According to DFT (r2SCAN), SnOsNb [F-43m, cubic] has a shear modulus of 47 GPa and a Young's modulus of 129 GPa.

According to HSE06+D3, CdCl2 [R-3m, rhombohedral] has a theoretical band gap of 4.92 eV. In the lab, CdCl2 (R-3m) shows a band gap of 6.4 eV (single crystal, near-normal-incidence reflectance).